We ran r2SCAN on SrNb7O9 (P4/mmm) and found that its formation energy per atom is -2.5 eV/atom.
We ran r2SCAN on La2CoO4 (P42/ncm) and found that its volume per atom is 14 Å³ per atom. In the lab, La2CoO4 (Cmce) shows a volume of 13.50 Å³/atom (diffraction).